Simulation summary

ThTiSi (space group P4/nmm) / r2SCAN+rVV10 / volume: 21.7 Å³ per atom
BaO₄S (space group P2₁/m) / DFT (PBE) / volume: 15.3 Å³ per atom [experiment: BaO4S (Pnma): volume = 14.46 Å³/atom (diffraction)]
MnRu4Si3 (space group P4/mmm) / DFT (PBE) / volume: 12.8 Å³ per atom
CaF₇HfTl (space group Cmcm) / r2SCAN0 / volume: 16.1 Å³ per atom